DFT results

* MnCuO2 (P-1, #2), -0.5% uniaxial strain along [100]: r2SCAN cell volume per atom 11.4 Å3/atom [experiment: unstrained MnCuO2 (C2/m): volume 11.38 Å³/atom (diffraction)]
* HgMgCd4Se4Te2 (Pmm2, #25), at 3 GPa: optB88-vdW computed band gap E_g 0.35 eV